CoFePtRh in Pmmm, No. 47 (fixed FeCoPtNi cell) was studied in DFT (LDA), where its net magnetization equals 1.01 μB/atom.

A 2D sheet of Cl2Sn (fixed PbCl2 cell) was studied in HSE03, where its conduction band minimum below the vacuum level equals 4.17 eV.

Experiment gives FeGe (P6/mmm) an ordered moment of 1.6 μB (single crystal, for Fe, 4.2 K, single-crystal neutron diffraction). Within DFT-r2SCAN, B35 FeGe (antiferromagnetic order between adjacent (0001) planes) is found to have a DOS near EF (about ±0.4 eV) of 0.545 states/eV per atom and a largest local magnetic moment (spin contribution) of 2.099 μ_B.

InPd2Sr2 in C2/c, No. 15 was studied in rev-vdW-DF2 (remark: doubtful: it includes the strain energy of another functional's geometry), where its ΔHf equals -0.63 eV/atom.

rhombohedral Sb in R-3m, No. 166 (biaxially strained by -1.5% in the (0001) plane, cell otherwise fixed) was studied in revPBE+D3(BJ) (remark: doubtful), where its DOS near EF (about ±0.2 eV) equals 0.164 states/eV per atom.

Experiment gives unstrained SZn (16-layer polytype, P63mc) a volume of 19.78 Å³/atom (diffraction). 24R-SZn (-1% [0001] uniaxial strain) was studied in CHGNet 0.3.0+D3(BJ) (machine-learned potential), where its atomic volume equals 19.5 Å³ per atom.

Within PET-MAD-S 1.6 (machine-learned potential), HgZn5SeTe5 in P3m1 is found to have a Hill shear modulus of 22.19 GPa, a VRH Young's modulus of 57.45 GPa, an elastic stiffness coefficient c11 of 75.65 GPa, an elastic stiffness coefficient c12 of 32.65 GPa, an elastic stiffness coefficient c13 of 26.84 GPa and an elastic stiffness coefficient c33 of 96.22 GPa.

Within PBE+U, RbFeO2 in Pna21 is found to have a lattice constant a of 5.964 Å, a unit-cell parameter b of 8.160 Å and a c-axis length of 5.935 Å.

Mo3S8V in Pmm2, No. 25 was studied in GFN1-xTB (tight binding) (remark: doubtful: it relaxed to a cell whose proportions differ from the given one's by over 8%), where its lowest q = 0 optical phonon frequency ν_opt (minus sign if imaginary) equals 15.84 1/cm.

CoFe in Cm, No. 8 ([100] axis strained by +2.4%, remaining dimensions unchanged) was studied in DFT-PBEsol, where its average nearest-neighbor distance ⟨dNN⟩ equals 2.418 Å, its minimum first-shell coordination distance d_min of Fe equals 2.412 Å and its first-shell Fe bond distance (max.) equals 2.464 Å.

C3Ge4Si4Sn3 in R3m, No. 160 was studied in DFT-r2SCAN, where its DOS near EF (about ±0.4 eV) equals 0.250 states/eV per atom.

Within DFT-PBE, Cr3HfN4 in Cmmm, No. 65 is found to have a net magnetization of 1.02 μB/atom.

Within PET-OMat-S (machine-learned potential), ordered Sc0.25In0.25Al0.5N in Pm, No. 6 (+1.2% [010] uniaxial strain) is found to have an atomic volume of 12.8 Å³ per atom.

Experiment gives CdCl2 (R-3m) a band gap of 6.4 eV (single crystal, near-normal-incidence reflectance). CdCl2 in R-3m, No. 166 was studied in HSE06@PBE, where its calculated bandgap energy equals 4.70 eV.

GeNiPt in P6_3/mmc, No. 194 was studied in SevenNet-l3i5 (machine-learned potential) (remark: without LO-TO splitting), where its highest Γ-point phonon frequency equals 245 1/cm.

In experiments on SiO2 (P3221), the volume is 12.58 Å³/atom (298 K, diffraction). seifertite (SiO2) in Pbcn was studied in DFT-PBE, where its atomic volume equals 7.9 Å³ per atom.